DFT results

Q: What does G0W0 with spin-orbit coupling give for magnesium ditantalate (space group Pbcn)?
A: The theoretical band gap is 6.45 eV.
When MgTa2O6 (P42/mnm) is measured, the band gap is 4.28 eV (absorption edge in optical transmission).

Task: estimate the HSE06 result for sodium bismuth disulfide (space group R-3m).
Answer: theoretical band gap 2.13 eV
When NaBiS2 (alloy, Fm-3m) is measured, the band gap is 1.4 eV (nanostructure, optical absorption).

Task: estimate the HSE06 result for Y2TeS2 (space group Immm).
Answer: theoretical band gap 2.57 eV

Task: estimate the HSE06 result for Ge4Se3S (space group Pmn21).
Answer: theoretical band gap 0.95 eV
Experiment gives GeS0.25Se0.75 (alloy, Pnma) a band gap of 1.27 eV (nanostructure, diffuse reflectance).

Task: estimate the HSE06 with spin-orbit coupling result for NaLiGeF6 (space group P312).
Answer: theoretical band gap 8.95 eV

Q: What does DD-r2SCANH with spin-orbit coupling give for chalcopyrite ZnSiP2 (space group I-42d)?
A: The theoretical band gap is 2.06 eV.
Experiment gives it a band gap of 2.1 eV (chalcopyrite).

Task: estimate the r²SCAN result for CaLaPt2 (space group Amm2).
Answer: theoretical band gap 0.00 eV

Q: What does r²SCAN give for La3InO6 (space group Cmc21)?
A: The theoretical band gap is 3.29 eV.

Q: What does DD-RSH-CAM with spin-orbit coupling give for BaGeTeO6 (space group P-6c2)?
A: The theoretical band gap is 7.02 eV.

Q: What does HSE06 give for PbGe3Se4 (space group Pm)?
A: The theoretical band gap is 1.16 eV.

Task: estimate the HSE06 result for AsSeS (space group C2/m).
Answer: theoretical band gap 0.74 eV

Task: estimate the r²SCAN result for CaTi2O4 (space group Cmcm).
Answer: theoretical band gap 0.00 eV

Task: estimate the HSE06 result for Li8SiO6 (space group P63cm).
Answer: theoretical band gap 6.46 eV

Q: What does HSE06 give for AgZnGaTe3 (space group Cm)?
A: The theoretical band gap is 0.98 eV.

Task: estimate the HSE06 result for La2SnSe (space group I41/amd).
Answer: theoretical band gap 0.00 eV

Task: estimate the DD-RSH-CAM with spin-orbit coupling result for Ba2ZnMoO6 (space group Fm-3m).
Answer: theoretical band gap 4.51 eV

Q: What does r²SCAN give for Cr2Pt2AlGe (space group P-6m2)?
A: The theoretical band gap is 0.00 eV.

Q: What does HSE06 give for Y2ScN3 (space group P-3m1)?
A: The theoretical band gap is 0.98 eV.

Q: What does r²SCAN give for cubic perovskite strontium nickelate?
A: The theoretical band gap is 0.00 eV.

Task: estimate the HSE06 result for Ag2InBSe4 (space group I-4).
Answer: theoretical band gap 1.51 eV

Q: What does r²SCAN give for Ni2Sb3 (space group P63/mmc)?
A: The theoretical band gap is 0.00 eV.

Q: What does HSE06+D3 give for Hf3O3N2 (space group Cmcm)?
A: The theoretical band gap is 4.61 eV.

Q: What does GW (G0W0 from r2SCAN) give for AgMgGaTe3 (space group Cm) (start: r²SCAN)?
A: The theoretical band gap is 1.28 eV.

Q: What does HSE06 give for chromium antimony trisulfide (space group Pnma)?
A: The theoretical band gap is 1.63 eV.
In experiments on it, the band gap is 0.9 eV (resistivity against temperature).

Q: What does r²SCAN give for β-K2SO4-type rubidium zinc bromide?
A: The theoretical band gap is 4.36 eV.

Task: estimate the r²SCAN result for BaGeS3 (space group P21/c).
Answer: theoretical band gap 2.47 eV

Q: What does DD-r2SCANH with spin-orbit coupling give for double perovskite Ba2ScNbO6 (space group Fm-3m)?
A: The theoretical band gap is 4.94 eV.

Task: estimate the r2SCAN+U result for Li4CoF7 (space group F-43m).
Answer: theoretical band gap 2.52 eV

Task: estimate the HSE06 result for Li2Zr12O25 (space group P1).
Answer: theoretical band gap 6.03 eV

Q: What does LDA give for Ni5Rh4 (space group I4/mmm)?
A: The theoretical band gap is 0.00 eV.

Task: estimate the r²SCAN result for SrSn3Se4 (space group Pm).
Answer: theoretical band gap 0.82 eV

Task: estimate the r2SCAN+rVV10 result for SrCo2Ge2 (space group I4/mmm).
Answer: theoretical band gap 0.00 eV